According to PBE+D3, NiAs-type nickel(II) sulfide (remark: D3 may have made this false) has an elastic stiffness constant C33 of 218 GPa, an elastic stiffness constant C44 of 10.9 GPa and an elastic stiffness constant C66 of 23.2 GPa.
According to SCAN, monoclinic arsenic telluride has an elastic stiffness constant C33 of 36.8 GPa, an elastic stiffness constant C44 of 31.3 GPa and an elastic stiffness constant C66 of 7.7 GPa.
As measured, MnF2 (P42/mnm) has a C33 of 169.1 GPa (single crystal, 200 K, ultrasonic velocity), a C44 of 30 GPa (rutile, single crystal, ultrasonic light diffraction) and a C66 of 67.7 GPa (rutile, single crystal, ultrasonic light diffraction). At the r2SCAN+U level, rutile-type manganese(II) fluoride shows an elastic stiffness constant C33 of 168 GPa, an elastic stiffness constant C44 of 29.0 GPa and an elastic stiffness constant C66 of 72.3 GPa.
At the r2SCAN0 level, brownmillerite-type dicalcium ferrite shows an elastic stiffness constant C33 of 247 GPa, an elastic stiffness constant C44 of 76.9 GPa and an elastic stiffness constant C66 of 72.8 GPa.
In the lab, TaC (Fm-3m) shows a C44 of 153 GPa (B1, single crystal, ultrasonics). According to HSE06, rock-salt tantalum carbide (space group Fm-3m, cubic) has an elastic stiffness constant C33 of 801 GPa, an elastic stiffness constant C44 of 202 GPa and an elastic stiffness constant C66 of 202 GPa.
At the revPBE level, layered LiCoO2 (space group R-3m) shows an elastic stiffness constant C33 of 208 GPa, an elastic stiffness constant C44 of 47.1 GPa and an elastic stiffness constant C66 of 118 GPa.
Experimentally, Y3Al5O12 (Ia-3d) has a C44 of 115 GPa (cubic). At the optB86b-vdW level, YAG (Y3Al5O12) (space group Ia-3d) shows an elastic stiffness constant C33 of 316 GPa, an elastic stiffness constant C44 of 107 GPa and an elastic stiffness constant C66 of 107 GPa.
At the vdW-DF2 level, skutterudite cobalt triarsenide shows an elastic stiffness constant C33 of 179 GPa, an elastic stiffness constant C44 of 60.7 GPa and an elastic stiffness constant C66 of 60.7 GPa.
In the lab, MgCO3 (R-3c) shows a C33 of 156 GPa (ultrasonic), a C44 of 54.8 GPa (magnesite, 298 K) and a C66 of 93 GPa (Brillouin scattering). At the r2SCANh level, magnesite (magnesium carbonate) (space group R-3c, rhombohedral) shows an elastic stiffness constant C33 of 163 GPa, an elastic stiffness constant C44 of 60.6 GPa and an elastic stiffness constant C66 of 98.1 GPa.
At the optB88-vdW level, rhombohedral dicalcium nitride (space group R-3m, rhombohedral) shows an elastic stiffness constant C33 of 58.5 GPa, an elastic stiffness constant C44 of 4.1 GPa and an elastic stiffness constant C66 of 37.9 GPa.
According to rVV10, gamma'-molybdenum monocarbide (space group P63/mmc, hexagonal) has an elastic stiffness constant C33 of 440 GPa, an elastic stiffness constant C44 of 142 GPa and an elastic stiffness constant C66 of 168 GPa.
Measurements on NaClO3 (P213) find a C44 of 12 GPa (single crystal, diffuse X-ray scattering). At the MS2 level, cubic sodium chlorate (space group P213, cubic) shows an elastic stiffness constant C33 of 53.4 GPa, an elastic stiffness constant C44 of 13.0 GPa and an elastic stiffness constant C66 of 13.0 GPa.
As measured, CdSe (P63mc) has a C33 of 84.51 GPa (single crystal, 298 K), a C44 of 13.4 GPa (hexagonal, single crystal, 298 K) and a C66 of 14.4 GPa (wurtzite, single crystal). At the revPBE level, wurtzite cadmium selenide (space group P63mc, hexagonal) shows an elastic stiffness constant C33 of 68.3 GPa, an elastic stiffness constant C44 of 12.7 GPa and an elastic stiffness constant C66 of 13.8 GPa.
At the r2SCAN+D3 level, half-Heusler zirconium nickel tin shows an elastic stiffness constant C33 of 266 GPa, an elastic stiffness constant C44 of 75.6 GPa and an elastic stiffness constant C66 of 75.6 GPa.
Experimentally, CdTe (F-43m) has a C44 of 20.4 GPa (cubic). At the r2SCAN level, zinc-blende CdTe (space group F-43m) shows an elastic stiffness constant C33 of 51.8 GPa, an elastic stiffness constant C44 of 20.3 GPa and an elastic stiffness constant C66 of 20.3 GPa.
At the rVV10 level, cubic PrFe4P12 (space group Im-3, cubic) shows an elastic stiffness constant C33 of 295 GPa, an elastic stiffness constant C44 of 108 GPa and an elastic stiffness constant C66 of 108 GPa.
At the B3LYP level, orthorhombic barium sulfate (space group Pnma, orthorhombic) shows an elastic stiffness constant C33 of 96.6 GPa, an elastic stiffness constant C44 of 0.8 GPa and an elastic stiffness constant C66 of 17.3 GPa.
As measured, Zr (P63/mmc) has a C33 of 164.8 GPa (single crystal, ultrasonic), a C44 of 32 GPa (hcp, single crystal, 298 K) and a C66 of 35.3 GPa (α, single crystal, 298 K). At the HSE06 level, hexagonal close-packed zirconium shows an elastic stiffness constant C33 of 180 GPa, an elastic stiffness constant C44 of 48.0 GPa and an elastic stiffness constant C66 of 55.0 GPa.
In the lab, CrB2 (P6/mmm) shows a C33 of 343.3 GPa (single crystal, 300 K, rectangular parallelepiped resonance), a C44 of 143.1 GPa (single crystal, 300 K, rectangular parallelepiped resonance) and a C66 of 233.2 GPa (single crystal, 300 K, rectangular parallelepiped resonance). At the r2SCAN level, AlB2-type chromium diboride shows an elastic stiffness constant C33 of 402 GPa, an elastic stiffness constant C44 of 147 GPa and an elastic stiffness constant C66 of 264 GPa.
According to rev-vdW-DF2, bismuthinite (Bi2S3) (space group Pnma) has an elastic stiffness constant C33 of 67.3 GPa, an elastic stiffness constant C44 of 32.2 GPa and an elastic stiffness constant C66 of 8.7 GPa.
Experiment gives Be (P63/mmc) a C33 of 336.4 GPa (hcp, single crystal, 298 K), a C44 of 162.5 GPa (single crystal, 298 K, adiabatic) and a C66 of 135.3 GPa (hexagonal). At the PBEsol level, hexagonal beryllium (space group P63/mmc, hexagonal) shows an elastic stiffness constant C33 of 387 GPa, an elastic stiffness constant C44 of 167 GPa and an elastic stiffness constant C66 of 146 GPa.
Experimentally, BaTiO3 (Pm-3m) has a C44 of 108 GPa (cubic, single crystal, paraelectric phase). At the optB86b-vdW level, cubic perovskite barium titanate shows an elastic stiffness constant C33 of 308 GPa, an elastic stiffness constant C44 of 126 GPa and an elastic stiffness constant C66 of 126 GPa.
According to HSE06, cubic calcium hexaboride (space group Pm-3m, cubic) has an elastic stiffness constant C33 of 458 GPa, an elastic stiffness constant C44 of 44.7 GPa and an elastic stiffness constant C66 of 44.7 GPa.
At the r2SCAN0 level, rock-salt CrN (space group Fm-3m) shows an elastic stiffness constant C33 of 661 GPa, an elastic stiffness constant C44 of 196 GPa and an elastic stiffness constant C66 of 196 GPa.
Measurements on Mg(OH)2 (P-3m1) find a C33 of 46.3 GPa (brucite, trigonal, single crystal, 300 K, Brillouin scattering) and a C44 of 21.7 GPa (brucite, trigonal, single crystal, 300 K, Brillouin scattering). According to r2SCAN0, brucite (magnesium hydroxide) has an elastic stiffness constant C33 of 63.0 GPa, an elastic stiffness constant C44 of 28.3 GPa and an elastic stiffness constant C66 of 64.2 GPa.
At the LAK level, CsCl-type TmCd (space group Pm-3m) shows an elastic stiffness constant C33 of 82.6 GPa, an elastic stiffness constant C44 of 50.5 GPa and an elastic stiffness constant C66 of 50.5 GPa.
Experiment gives NiAl (Pm-3m) a C44 of 112 GPa (B2, single crystal, 298 K). According to r2SCAN+rVV10, B2 nickel monoaluminide (space group Pm-3m, cubic) has an elastic stiffness constant C33 of 238 GPa, an elastic stiffness constant C44 of 139 GPa and an elastic stiffness constant C66 of 139 GPa.
At the PBEsol level, orthorhombic Ba4Ru3O10 (space group Cmce, orthorhombic) shows an elastic stiffness constant C33 of 163 GPa, an elastic stiffness constant C44 of 48.6 GPa and an elastic stiffness constant C66 of 42.5 GPa.
In the lab, Rh (Fm-3m) shows a C44 of 184 GPa (single crystal). At the r2SCAN0 level, fcc rhodium shows an elastic stiffness constant C33 of 501 GPa, an elastic stiffness constant C44 of 224 GPa and an elastic stiffness constant C66 of 224 GPa.
According to revPBE, monoclinic magnesium tungstate has an elastic stiffness constant C33 of 255 GPa, an elastic stiffness constant C44 of 55.7 GPa and an elastic stiffness constant C66 of 23.4 GPa.
At the RPBE level, GdFeO3-type YTiO3 shows an elastic stiffness constant C33 of 271 GPa, an elastic stiffness constant C44 of 62.7 GPa and an elastic stiffness constant C66 of 85.8 GPa.
In the lab, CeO2 (Fm-3m) shows a C44 of 60 GPa (fluorite, single crystal, 298 K). At the vdW-DF-cx level, ceria (CeO2) (space group Fm-3m, cubic) shows an elastic stiffness constant C33 of 348 GPa, an elastic stiffness constant C44 of 57.8 GPa and an elastic stiffness constant C66 of 57.8 GPa.